formula, symmetry, system, functional, result, expt.
La₇Pd₃, "P6₃mc, hexagonal", -, DFT-PBE, lattice constant a 10.40 Å; lattice constant c 6.600 Å; density 6.932 g/cm³; mean distance to the nearest neighbour 2.995 Å, -
In₄Ga₄SSe₇, "Pm, monoclinic", +2.4% uniaxial strain along [010], r²SCAN+D3(BJ), lattice constant a 6.632 Å; lattice constant b 3.952 Å; lattice constant c 16.43 Å; density 5.103 g/cm³; mean distance to the nearest neighbour 2.532 Å; shortest distance from In to its first shell of neighbours 2.607 Å, -
Na4Au2CSe, Amm2, -, PET-OMAD-S (machine-learned potential), lowest optical phonon at the zone centre (negative if imaginary) 24.55 cm⁻¹, -
SrRuO₃, "I4/mcm, tetragonal", -1.6% biaxial strain in the (001) plane, MACE-MPA-0 (machine-learned potential), volume 12.4 Å³ per atom, unstrained SrRuO3 (Pnma): volume = 12.08 Å³/atom (diffraction)
MgZn₂Te₃, "Imm2, orthorhombic", -, DFT-r2SCAN, hole mass (harmonic mean over directions) 0.297 m_e, -
EuPdCdHg, "F4̄3m, cubic", -, MACE-MPA-0 (machine-learned potential), energy of formation -0.43 eV per atom, -
SiGe₅P₈, "Pm, monoclinic", -, PET-MAD-S 1.6 (machine-learned potential), energy of formation 0.20 eV per atom, -
TiNbS₄, -, "atomically thin sheet, on the lattice of CoNbS4", DFT-PBE, density of states within about 0.2 eV of the Fermi level 0.685 states/eV per atom; spin polarisation near the Fermi level 15.96 %; largest spin moment on one atom 0.154 μB, -